DFT results

| Formula | Symmetry | experiment | Functional | Remark | Result |
|---|---|---|---|---|---|
| orthorhombic KN₃Si₂ | No. 36 | - | r2SCAN | - | mass density 3.40 g/cc; energy relative to competing phases 21 meV/atom; atomisation energy per atom 5.21 eV atom⁻¹ |
| orthorhombic N₅P₃ | No. 55 | N5P3 (Imm2): bulk modulus 130.3 GPa (powder, high-pressure XRD) | r2SCAN | - | bulk modulus K 250 GPa |
| Th2N2S | P-3m1 | - | r2SCAN+rVV10 | - | net spin moment 0.00 μB/atom |
| orthorhombic Ba₃K₂Se₆ | No. 25 | - | r2SCAN+rVV10 | - | enthalpy of formation -1.70 eV atom⁻¹ |
| tetragonal B₂C₂Y | No. 127 | - | r2SCAN | - | atomic volume 10.2 Å³ per atom |
| triclinic Fe₅O₁₂Ti₃ | No. 1 | - | HSE06 | - | E_g (HSE06) 1.56 eV |
| half-Heusler HoPdSb | - | - | PBE | - | enthalpy of formation -1.12 eV atom⁻¹ |
| HfOS | P4/nmm | - | PBE | - | shear elastic modulus 90 GPa; Young's modulus 231 GPa |
| Mg2MnReO6 | R3 | - | r2SCAN | the magnetic order is undecided | maximum on-site magnetic moment 3.79 Bohr magnetons; magnetic polarization J 0.00 T |
| monoclinic As₂Ge₉Te₉ | No. 8 | - | HSE06 | - | calculated direct band gap 0.36 eV |
| orthorhombic InLu₃S₆ | No. 43 | - | r2SCAN | - | atomic volume 23.8 Å³ per atom |
| rhombohedral La₂Mg₁₇ | No. 166 | - | r2SCAN | - | net spin moment 0.00 μB/atom |